Computed values

A neutral P vacancy (V_{P}) (next to 3 Al and 1 In) in InAl2P2As (No. 156) (supercell of 24 atoms) was studied in DFT-PBEsol, where its mean radial shift ⟨Δr⟩ of the defect's first neighbours (negative if inward) equals -0.241 Å and its largest displacement of a host atom equals 1.105 Å. A (110) slab of L10 FeNi (5.2 Å thick film) was studied in PW91 (remark: doubtful: it includes the strain energy of another functional's geometry), where its surface energy γ equals 2.33 J/m^2. Within DFT (LDA), a (110) slab of rock-salt zirconium mononitride (8.0 Å thick film) is found to have a surface energy γ of 3.14 J/m^2. Within DFT-PBE, a Pd substitutional on Ni (Pd_{Ni}) in FePtNi2 (No. 65) (25% Pd-doped) is found to have an electronic density of states near the Fermi level (within about 0.4 eV) of 0.987 states/eV per atom, a spin polarisation near the Fermi level of -55.02 %, a total spin magnetic moment of the cell of 8.795 μB and a maximum spin magnetic moment on a single atom of 2.943 μB. Ga2AlAs2Sb (No. 44) was studied in DFT-PBEsol, where its calculated direct band gap equals 0.176 eV. A (100) slab of epsilon-Cu3Sn (No. 59) (6.4 Å thick film) was studied in DFT-PBEsol, where its electronic density of states near the Fermi level (within about 0.2 eV) equals 0.387 states/eV per atom. An As substitutional on Se (As_{Se}) (next to 3 Ti) in TiPtSe4 (No. 164) (substituted fraction x = 1/16) was studied in PBE+D3(BJ), where its a-axis length equals 3.637 Å, its lattice constant c equals 10.73 Å, its average bond length at the dopant site (3 nearest neighbors) equals 2.569 Å and its relative change in volume per atom equals -0.910 %. A neutral Se vacancy (V_{Se}) in a sheet of WSeTe (supercell of 36 atoms) was studied in DFT-PBEsol, where its electron affinity equals 3.79 eV. A (110) slab of TiVGe4 (No. 22) (4.3 Å thick film) was studied in DFT-PBE, where its electronic density of states near the Fermi level (within about 0.2 eV) equals 0.524 states/eV per atom. Experiment gives Te (P3121) an electron affinity of 4.44 eV (298 K). A (0001) slab of trigonal tellurium (No. 152) (11.9 Å thick film) was studied in DFT-PBEsol, where its electron affinity equals 5.03 eV. A (11-20) slab of In2GaSb3 (No. 156) (4.5 Å thick film) was studied in DFT-PBE (remark: doubtful: it includes the strain energy of another functional's geometry), where its surface energy γ equals 0.32 J/m^2. fluorite-type PtSn2 was studied in WC, where its formation energy per atom equals -0.44 eV per atom. The (11-20) surface of LiNbS3 (R3c) (12.6 Å film) was studied in DFT-PBE, where its calculated direct band gap equals 0.931 eV. Within DFT-PBE, magnesium sulphide (No. 156) is found to have a calculated largest energy gap near the Fermi level of 3.368 eV and a calculated highest occupied to lowest unoccupied eigenvalue gap of 3.368 eV. The (110) surface of fluorite-type CoSi2 (Fm-3m) (5.6 Å film) was studied in DFT-PBE (remark: doubtful: it includes the strain energy of another functional's geometry), where its surface energy γ equals 1.74 J/m^2. Within DFT (LDA), a (010) slab of magnesium silicon phosphide (No. 33) (4.0 Å thick film) is found to have an ionization energy of 5.91 eV. Within r2SCAN+D3(BJ), a sheet of W4SSe7 (Cm) (1 layer) (remark: doubtful) is found to have an ionization energy of 5.29 eV. In the lab, CrVO4 (Cmcm) shows a = 5.589, b = 8.252, c = 5.993 Å (on the paper's own axes). Within DFT (r2SCAN), orthorhombic chromium orthovanadate is found to have an a-axis length of 5.560 Å, a lattice parameter b of 8.245 Å and a lattice constant c of 6.038 Å. Within PBE+D3(BJ), Cd2AsBr (No. 160) is found to have an a-axis length of 4.478 Å, a lattice constant c of 21.31 Å, a ρ of 5.110 g/cm³, a mean nearest-neighbour distance of 2.643 Å and an average interlayer spacing of 7.104 Å. Within DFT-PBEsol, Cd substituting for Hg (site 2 of 2) in Hg6Si2O7 (C2/m) (16.7% Cd) is found to have an a-axis length of 11.96 Å, a lattice parameter b of 7.175 Å, a lattice constant c of 6.241 Å, an avg. dopant–NN distance of 2.134 Å and a relative change in volume per atom of -1.601 %. Experiment gives Al0.5In0.5N (alloy, wurtzite, P63mc) an optical gap of 2.56 eV (film, sputtered on sapphire, degenerate n-type 10^20-10^21 cm-3, Burstein-Moss shifted). Within HSE06@PBE, a (110) slab of InAlN2 (No. 122) (5.0 Å thick film) is found to have a calculated band-gap energy of 1.76 eV. Within DFT-PBE, Mg2Zn3O5 (C2/m) is found to have a volume per atom of 10.0 Å³ per atom. A neutral Mg vacancy (V_{Mg}) in MgCdF4 (No. 123) (supercell of 24 atoms) was studied in revPBE, where its calculated largest energy gap near the Fermi level equals 4.528 eV and its calculated highest occupied to lowest unoccupied eigenvalue gap equals 0.000 eV. Within DFT-PBE, Ta2WPtSiGe3 (No. 6) is found to have a ρ of 12.63 g/cm³, a mean nearest-neighbour distance of 2.545 Å, an a-axis length of 4.827 Å, a lattice parameter b of 4.417 Å, a lattice constant c of 6.170 Å and a β (conventional cell) of 99.48 degrees. A (100) slab of t-zirconium dioxide (10.8 Å thick film) was studied in DFT-PBEsol (remark: doubtful: the cells may differ in a second way, such as a distortion that only some of them made, so their differences needn't come from the stated change), where its ionization energy equals 5.82 eV. A (11-20) slab of Na2TaNbO6 (No. 148) (8.3 Å thick film) was studied in DFT-PBE, where its calculated direct band gap equals 2.504 eV. protactinium diantimonide (No. 129) was studied in DFT-PBEsol, where its electronic density of states near the Fermi level (within about 0.2 eV) equals 1.182 states/eV per atom, its shear modulus (VRH average) equals 45.41 GPa, its Young's modulus (Voigt–Reuss–Hill average) equals 117.0 GPa, its elastic tensor component C11 equals 147.5 GPa, its elastic tensor component C12 equals 90.60 GPa and its elastic tensor component C13 equals 55.05 GPa. An As substitutional on S (As_{S}) in Ga2CS (No. 160) (substituted fraction x = 1/7) was studied in PBE+D3(BJ), where its a-axis length equals 3.520 Å, its lattice constant c equals 18.49 Å, its average bond length at the dopant site (4 nearest neighbors) equals 2.410 Å and its relative change in volume per atom equals 0.799 %. Within DFT (LDA), 2H-WSSe (P63mc) is found to have a volume per atom of 18.2 Å³ per atom. BeZnO2 (No. 8) was studied in DFT-PBE, where its average distance between Be and its 4 nearest neighbours equals 1.684 Å and its average distance between Zn and its 4 nearest neighbours equals 1.997 Å. Within DFT (r2SCAN), an In substitutional on Ta (In_{Ta}) (site 2 of 4) in TaSiC2 (No. 156) (25% In-doped) is found to have an a-axis length of 3.237 Å, a lattice constant c of 22.06 Å, an average bond length at the dopant site (4 nearest neighbors) of 2.155 Å and a relative change in volume per atom of 2.132 %. NbWC2 (No. 123) was studied in DFT-PBEsol, where its electronic density of states near the Fermi level (within about 0.4 eV) equals 0.420 states/eV per atom and its ΔE_mix vs. Fm-3m NbC and Fm-3m WC equals -19.61 meV per atom.